formula & symmetry & system & theory & calculated electronic band gap [eV] & experiment \\
\hline
Ir3Pb4 & R-3m & - & r2SCAN & 0.00 & - \\
In5AlP5Sb & Pmm2 & -1% uniaxial strain along [100] & r2SCAN & 0.60 & - \\
intermetallic Mn$_{4}$Pd$_{3}$Ni & I4/mmm & same cell size and shape as Mn$_{4}$Co$_{3}$Ni & HSE12s & 0.00 & - \\
CoAg2Ni6Cu6 & Fmm2 & at 6 GPa & PBEsol+DMFT & 0.00 & - \\
CoNiGa2 & P4/mmm & P4/mmm order with 33% unlike pairs & vdW-DF & 0.00 & - \\
YAuOS & Cmme & +2% biaxial strain parallel to (001) & PBEsol & 0.40 & - \\
YLuAu6 & Pmm2 & +1.5% uniaxial strain along [001], other dimensions held & HSE06 & 0.00 & - \\
Mo$_{2}$CrTaN$_{4}$ (molybdenum chromium tantalum nitride) & P$\bar{3}$m1 & same cell size and shape as Mo$_{2}$CrRuN$_{4}$ & HSE12s & 0.00 & - \\
Au$_{6}$InSb (gold indium antimonide) & Pmm2 & - & r²SCAN+SOC & 0.00 & - \\
intermetallic LiLuNiPb & F$\bar{4}$3m & +1% biaxial strain parallel to (001) & HSE06 & 0.34 & - \\
strontium chloride & P6$_{3}$/mmc & - & PBEsol & 3.57 & SrCl2 (Fm-3m): band gap = 7.5 eV \\
intermetallic Hf$_{5}$Cd$_{4}$Al & P4/mmm & +1.5% biaxial strain parallel to (001) & vdW-DF2 & 0.00 & - \\
Fe3As & P63/mmc & - & HSE06 & 0.00 & - \\
Pd2BiTe & P-6m2 & - & r²SCAN+SOC & 0.00 & - \\
fcc platinum & - & -3.6% [001] uniaxial strain & HSE06 & 0.00 & unstrained Pt (Fm-3m): band gap = 0 eV (a metal, no gap) \\
MgZn$_{2}$O$_{3}$ (magnesium zinc oxide) & P3m1 & +1.2% [11$\bar{2}$0] uniaxial strain & DSH & 4.43 & MgZn2O3 (alloy, P63mc): band gap = 3.99 eV (film, optical transmission) \\
SbNiF$_{6}$ & R$\bar{3}$ & 4.5 GPa & r2SCAN & 0.00 & - \\
CdFe$_{3}$N$_{4}$ (cadmium iron nitride) & Pc & same cell size and shape as MnFe$_{3}$N$_{4}$ & HSE06 & 0.00 & - \\
RbIrF6 & R-3m & - & LDA & 0.00 & - \\
tetragonal Ru$_{2}$CeP$_{2}$ & I4/mmm & - & LDA & 0.00 & - \\
InGaAlTe$_{3}$ (indium gallium aluminum telluride) & Cm & - & HSE06+D3(BJ) & 1.78 & - \\
La4ScGa3O12 & P-1 & on the lattice of La4AlGa3O12 & B1WC & 6.04 & - \\
intermetallic Pd$_{2}$Cu$_{2}$Ag$_{3}$ & Cm & +1% biaxial strain parallel to (010) & r2SCAN & 0.00 & - \\
FeSeO & P2$_{1}$/c & -2.4% biaxial strain parallel to (100) & r2SCAN & 1.13 & - \\